First-principles data

At the DFT-PBE level, Y2In3BP6 in Cm shows a crystallographic density D$_x$ of 4.135 g/cm^3, an average nearest-neighbor distance ⟨d$_{NN}$⟩ of 2.411 Å, a unit cell dimension a of 14.56 Å, a b lattice parameter of 4.089 Å, a c-axis length of 9.772 Å and a β (conventional cell) of 97.09 °.

At the rev-vdW-DF2 level, orthorhombic GeTe shows a crystallographic density D$_x$ of 6.150 g/cm^3, an average nearest-neighbor distance ⟨d$_{NN}$⟩ of 2.905 Å, a unit cell dimension a of 12.00 Å, a b lattice parameter of 4.227 Å, a c-axis length of 4.265 Å and an average of the 3 shortest interatomic distances from the Te site of 2.918 Å. As measured, GeTe (R3m) has a density of 6.14 g/cm³.

According to DFT-PBEsol, orthorhombic ordered TaSi$_{1.5}$Ge$_{0.5}$ in Amm2, orthorhombic has a crystallographic density D$_x$ of 9.684 g/cm^3, an average nearest-neighbor distance ⟨d$_{NN}$⟩ of 2.688 Å, a unit cell dimension a of 4.647 Å, a b lattice parameter of 4.647 Å, a c-axis length of 8.238 Å and an average of the 10 shortest interatomic distances from the Ta site of 2.709 Å.

At the DFT-PBE level, trigonal MnWSb$_2$ in P$\bar{3}$m1, trigonal (at 6 GPa) shows a crystallographic density D$_x$ of 10.94 g/cm^3, an average nearest-neighbor distance ⟨d$_{NN}$⟩ of 2.638 Å, a shortest Sb–neighbor distance in the first coordination shell of 2.606 Å, a longest Sb bond length in the first coordination shell of 2.735 Å and a volumetric change of -12.62 %.

At the DFT-r2SCAN level, monoclinic ordered Sn$_{0.125}$Si$_{0.375}$Ge$_{0.5}$ in Pm, monoclinic shows a crystallographic density D$_x$ of 4.463 g/cm^3 and an average nearest-neighbor distance ⟨d$_{NN}$⟩ of 2.422 Å.

At the DFT-PBEsol level, orthorhombic NiSi in Pmmn, orthorhombic shows a crystallographic density D$_x$ of 6.376 g/cm^3, an average nearest-neighbor distance ⟨d$_{NN}$⟩ of 2.334 Å, a unit cell dimension a of 2.945 Å, a b lattice parameter of 3.281 Å, a c-axis length of 4.678 Å and a min. NN distance for Ni of 2.334 Å. As measured, it has a = 3.027 Å (powder XRD, on the paper's own axes). As measured, NiSi (orthorhombic, Pnma) has a density of 5.92 g/cm³ (theoretical density).

According to DFT-PBE, monoclinic ordered Mo$_{0.375}$W$_{0.625}$N in C2/m, monoclinic (remark: doubtful: the cells may differ in a second way, such as a distortion that only some of them made, so their differences needn't come from the stated change) has a crystallographic density D$_x$ of 13.45 g/cm^3, an average nearest-neighbor distance ⟨d$_{NN}$⟩ of 2.183 Å, a unit cell dimension a of 9.893 Å, a b lattice parameter of 5.710 Å and a c-axis length of 5.767 Å.

At the r²SCAN+rVV10 level, Sn2SSeTe2 in P3m1, No. 156 shows a crystallographic density D$_x$ of 5.924 g/cm^3, an average nearest-neighbor distance ⟨d$_{NN}$⟩ of 2.822 Å, a unit cell dimension a of 3.924 Å, a c-axis length of 12.69 Å and an average of the 6 shortest interatomic distances from the Sn site of 2.990 Å.

According to DFT-PBEsol, monoclinic BaPSe$_3$ in P2$_1$/c, monoclinic has a crystallographic density D$_x$ of 4.840 g/cm^3, an average nearest-neighbor distance ⟨d$_{NN}$⟩ of 2.417 Å, a unit cell dimension a of 6.963 Å, a b lattice parameter of 7.822 Å, a c-axis length of 12.28 Å and a β (conventional cell) of 123.7 °. Measurements on BaPSe3 (P21/c) find a = 7.046 Å (single crystal, single-crystal X-ray diffraction, on the paper's own axes).

According to DFT-PBEsol, monoclinic Y$_2$GaAlO$_6$ in Cm, monoclinic has a crystallographic density D$_x$ of 5.117 g/cm^3, an average nearest-neighbor distance ⟨d$_{NN}$⟩ of 1.987 Å, a unit cell dimension a of 11.32 Å, a b lattice parameter of 3.196 Å, a c-axis length of 6.843 Å and a β (conventional cell) of 103.7 °.

According to DFT-PBE, Tl3RuF6 in No. 225 has a crystallographic density D$_x$ of 6.924 g/cm^3, an average nearest-neighbor distance ⟨d$_{NN}$⟩ of 2.326 Å, a unit cell dimension a of 9.262 Å and an average of the 6 shortest interatomic distances from the Ru site of 2.008 Å.

According to DFT-PBEsol, hexagonal Cs$_2$Pt in P6$_3$/mmc, hexagonal has a crystallographic density D$_x$ of 7.154 g/cm^3.

According to DFT-r2SCAN, orthorhombic HInO$_2$ in Pmn2$_1$, orthorhombic has a crystallographic density D$_x$ of 6.115 g/cm^3, an average nearest-neighbor distance ⟨d$_{NN}$⟩ of 1.434 Å, a unit cell dimension a of 3.294 Å, a b lattice parameter of 4.603 Å, a c-axis length of 5.294 Å and an average of the 6 shortest interatomic distances from the In site of 2.190 Å. In the lab, it shows a density of 6.25 g/cm³ (X-ray density) and a = 3.27, b = 4.56, c = 5.26 Å (diffraction, on the paper's own axes).

According to rev-vdW-DF2, rock-salt SiC in Fm-3m has a crystallographic density D$_x$ of 3.997 g/cm^3, an average nearest-neighbor distance ⟨d$_{NN}$⟩ of 2.027 Å, a unit cell dimension a of 4.054 Å and a min. NN distance for Si of 2.027 Å. Experiment gives SiC (α (6H), P63mc) a density of 3.2 g/cm³.

At the DFT-PBEsol level, rhombohedral MgSiN$_2$ in R$\bar{3}$m, rhombohedral shows a crystallographic density D$_x$ of 3.960 g/cm^3, an average nearest-neighbor distance ⟨d$_{NN}$⟩ of 1.985 Å, a unit cell dimension a of 2.830 Å, a c-axis length of 14.58 Å and a min. NN distance for Mg of 2.157 Å. Experimentally, it has a = 2.838, c = 14.558 Å (powder). Experimentally, MgSiN2 (Pna21) has a density of 3140 kg/m³, or 3.14 g/cm³ (ceramic, 300 K).

At the DFT-PBE level, monoclinic AlRh in C2/m, monoclinic shows a crystallographic density D$_x$ of 7.653 g/cm^3, an average nearest-neighbor distance ⟨d$_{NN}$⟩ of 2.577 Å, a unit cell dimension a of 9.242 Å, a b lattice parameter of 2.914 Å, a c-axis length of 4.327 Å and a β (conventional cell) of 104.7 °. In experiments on AlRh (Pm-3m), the density is 8.1 g/cm³ (X-ray).